Calculated properties

At the TASK level, Al4InNPAs3 (Cm, No. 8) shows a directionally averaged hole effective mass (harmonic mean) of 0.414 m0.

According to SevenNet-0 (machine-learned potential), HgTe (P42/mnm, No. 136) (under biaxial strain of +0.5% in the (001) plane) has a strain energy per atom of 0.188 meV atom⁻¹ and an avg. in-plane stress (+ = tension) of 0.156 GPa.

According to LDA, AlS (P63/mmc, No. 194) (external pressure of 3 GPa) has an atomic volume of 19.3 Å^3/atom.

At the PET-MAD-S 1.6 (machine-learned potential) level, Ge6S2SeTe3 (C2/m, No. 12) (remark: without LO-TO splitting) shows a highest optical phonon frequency at Γ of 175 cm^-1.

According to r²SCAN, Cs2LiAlCl6 (Fm-3m, No. 225) (under biaxial strain of +1.5% in the (111) plane) has a theoretical bandgap energy of 4.63 eV.

According to GGA-PBEsol, orthorhombic SrCuO2 (under biaxial strain of -3% in the (010) plane) has an atomic volume of 13.5 Å^3/atom.

According to r²SCAN, FeGeN2 (P63/mmc) has a DOS within ~0.2 eV of E_F of 0.452 states/eV per atom, an electron spin polarization in an energy window around E_F of -32.32 % and a largest atomic spin magnetic moment of 1.834 Bohr magnetons.

At the GGA-PBEsol level, NaMnCl3 (R-3, No. 148) shows an atomic volume of 22.7 Å^3/atom. In experiments on it, the volume is 23.36 Å³/atom (diffraction).

At the GGA-PBEsol level, ScYTa2O8 (P2, No. 3) shows a bulk elastic modulus of 133 GPa.

At the HISS level, ZrTaV10 (C2/m, No. 12) shows a theoretical bandgap energy of 0.00 eV.

At the LDA level, InGaBP3 (P3m1, No. 156) (remark: doubtful: the gap is so narrow that the bands may be inverted) shows a directionally averaged hole effective mass (harmonic mean) of 0.196 m0.

According to GGA-PBEsol, Mg5S4Te (I-4m2, No. 119) (under biaxial strain of +2.25% in the (001) plane) has a lowest zone-centre optic mode frequency (negative when imaginary) of 51.21 cm^-1.

At the HSE level, Sr3CaS2O2 (P4/mmm) shows an ω_max(Γ) of the simulation cell of 326.0 cm^-1.

At the PET-OMat-S (machine-learned potential) level, Hf3ZrZn2N2 (Cm, No. 8) shows an atomic volume of 15.8 Å^3/atom.

At the vdW-DF2 level, Cu3Au-type TiIr3 (external pressure of 10 GPa) (remark: without LO-TO splitting) shows a highest optical phonon frequency at Γ of 178 cm^-1.

At the vdW-DF-C09 level, NbMoSeTe3 (P3m1, No. 156) shows a DOS within ~0.2 eV of E_F of 0.595 states/eV per atom.